Simulation summary

[PBE] body-centered cubic rubidium: density = 1.565 g/cm³, mean distance to the nearest neighbour = 4.902 Å, lattice constant a = 5.661 Å, mean distance from the Rb site to its 8 nearest neighbours = 4.902 Å; vs measured: density = 1.53 g/cm³ (bc cubic, 293 K), a = 5.62 Å (bcc, A2, 100 K)
[PBE] alpha-quartz GeO2 in P3221: density = 4.031 g/cm³, mean distance to the nearest neighbour = 1.766 Å, lattice constant a = 5.089 Å, lattice constant c = 5.766 Å, mean distance from the Ge site to its 4 nearest neighbours = 1.768 Å; vs measured: density = 4.28 g/cm³ (hexagonal quartz-like), a = 4.987, c = 5.652 Å (α-quartz type, 299 K)
[PBEsol] In2NP in #156: density = 5.713 g/cm³, mean distance to the nearest neighbour = 2.293 Å, lattice constant a = 3.831 Å, lattice constant c = 18.84 Å, mean distance from the In site to its first shell of neighbours = 2.346 Å
[r2SCAN] beta-Ti3Au, +0.8% equibiaxial strain in (001): density = 8.498 g/cm³, mean distance to the nearest neighbour = 2.620 Å, shortest distance from Ti to its first shell of neighbours = 2.530 Å, longest distance from Ti to its first shell of neighbours = 3.135 Å, strain normal to the (001) plane = -0.540 %
[LDA] MnBiO4 in #63: density = 8.115 g/cm³, mean distance to the nearest neighbour = 1.888 Å, lattice constant a = 3.672 Å, lattice constant b = 13.74 Å, lattice constant c = 5.319 Å, mean distance from the Mn site to its 6 nearest neighbours = 1.815 Å
[PBEsol] TaRuIrCo in #47: density = 16.29 g/cm³, mean distance to the nearest neighbour = 2.664 Å, lattice constant a = 3.762 Å, lattice constant b = 3.775 Å, lattice constant c = 3.828 Å, mean distance from the Ta site to its 12 nearest neighbours = 2.679 Å
[PBEsol] face-centered cubic rhodium metal (remark: doubtful): density = 12.54 g/cm³; vs measured: density = 12.41 g/cm³ (wrought metal)
[PBEsol] Hf3CN in R3m: density = 13.28 g/cm³, mean distance to the nearest neighbour = 2.240 Å, lattice constant a = 3.237 Å, lattice constant c = 23.20 Å, mean distance from the Hf site to its first shell of neighbours = 2.260 Å
[PBEsol] gamma′-trinickel aluminide in #221: density = 7.733 g/cm³, mean distance to the nearest neighbour = 2.489 Å, lattice constant a = 3.520 Å, mean distance from the Ni site to its 12 nearest neighbours = 2.489 Å; vs measured: density = 7.3 g/cm³, a = 3.57 Å (γ')
[PBEsol] AlCoPtNi in #47: density = 11.55 g/cm³, mean distance to the nearest neighbour = 2.566 Å, lattice constant a = 3.607 Å, lattice constant b = 3.650 Å, lattice constant c = 3.711 Å, mean distance from the Al site to its 12 nearest neighbours = 2.585 Å
[PBE] fcc gold: density = 18.01 g/cm³, lattice constant a = 4.172 Å; vs measured: density = 19280 kg/m³ (bulk), a = 4.07 Å (face-centered cubic, 293 K, printed as angstrom, possibly old kX scale)
[PBE] FeSi-type RuGe: density = 9.850 g/cm³, mean distance to the nearest neighbour = 2.469 Å, lattice constant a = 4.893 Å, mean distance from the Ru site to its 13 nearest neighbours = 2.799 Å; vs measured: a = 4.85 Å (cubic)
[PBEsol] RuNiSi4 in #166: density = 5.415 g/cm³, mean distance to the nearest neighbour = 2.352 Å, lattice constant a = 3.862 Å, lattice constant c = 19.38 Å, mean distance from the Ni site to its 8 nearest neighbours = 2.355 Å
[PBEsol] Ba2HgIn2O6 in #166: density = 6.380 g/cm³, mean distance to the nearest neighbour = 2.122 Å, lattice constant a = 6.280 Å, lattice constant c = 18.31 Å, mean distance from the In site to its 3 nearest neighbours = 1.976 Å
[rev-vdW-DF2] Mo2Sn2S5Se3 in #8: density = 5.098 g/cm³, mean distance to the nearest neighbour = 2.474 Å, lattice constant a = 24.02 Å, lattice constant b = 3.482 Å, lattice constant c = 6.666 Å, β of the conventional cell = 105.0 °
[PBE+D3(BJ)] NbSbCl in P3m1: density = 6.446 g/cm³, mean distance to the nearest neighbour = 2.655 Å, lattice constant a = 3.166 Å, lattice constant c = 7.425 Å, mean distance from the Sb site to its 3 nearest neighbours = 2.963 Å
[r2SCAN] LaLuAl2O6 in I-42m: density = 7.411 g/cm³, mean distance to the nearest neighbour = 1.991 Å, lattice constant a = 5.254 Å, lattice constant c = 7.529 Å, mean distance from the Lu site to its 12 nearest neighbours = 2.644 Å
[PBE] Pd7Cu3 in #5: density = 10.70 g/cm³, mean distance to the nearest neighbour = 2.682 Å, lattice constant a = 9.387 Å, lattice constant b = 4.742 Å, lattice constant c = 7.054 Å, β of the conventional cell = 112.3 °
[PBE] PtMg2 in #225: density = 6.540 g/cm³, mean distance to the nearest neighbour = 2.719 Å, lattice constant a = 6.279 Å, mean distance from the Mg site to its 4 nearest neighbours = 2.719 Å
[PBEsol] NiZnSb in F-43m: density = 8.123 g/cm³, mean distance to the nearest neighbour = 2.537 Å, lattice constant a = 5.858 Å, mean distance from the Zn site to its 4 nearest neighbours = 2.537 Å
[r2SCAN] HfV2Si6 in #21: density = 6.038 g/cm³, mean distance to the nearest neighbour = 2.508 Å, lattice constant a = 4.728 Å, lattice constant b = 8.078 Å, lattice constant c = 6.465 Å, mean distance from the V site to its 10 nearest neighbours = 2.637 Å
[PBE] BaSb2O6 (barium antimonate) in #162: density = 5.399 g/cm³, mean distance to the nearest neighbour = 2.104 Å, lattice constant a = 5.387 Å, lattice constant c = 5.836 Å, mean distance from the Ba site to its 6 nearest neighbours = 2.731 Å; vs measured: a = 5.304, c = 5.76 Å (lower of two quoted experimental values)
[PBE] Hf2Fe4InAs in R-3m: density = 11.19 g/cm³, mean distance to the nearest neighbour = 2.555 Å, lattice constant a = 4.336 Å, lattice constant c = 21.05 Å, mean distance from the Hf site to its 14 nearest neighbours = 2.824 Å
[PBEsol] Mo2AuGa in #123: density = 12.36 g/cm³, mean distance to the nearest neighbour = 2.731 Å, lattice constant a = 2.731 Å, lattice constant c = 8.260 Å, mean distance from the Mo site to its 13 nearest neighbours = 2.878 Å